Compound	Method	Density of states within about 0.2 eV of the Fermi level [states/eV per atom]	Mean Fermi velocity [10⁵ m/s]	Shear modulus (Hill average) [GPa]	Young's modulus (Hill average) [GPa]	Elastic constant C11 [GPa]	Elastic constant C12 [GPa]	measured
Mo	r²SCAN	0.565	8.281	125.9	327.4	492.8	163.3	shear modulus = 117 GPa (297 K), Young's modulus = 329 GPa (bcc), C11 = 463.7 GPa (bcc, 298 K), C12 = 163 GPa (body-centered cubic, quoted earlier experiment)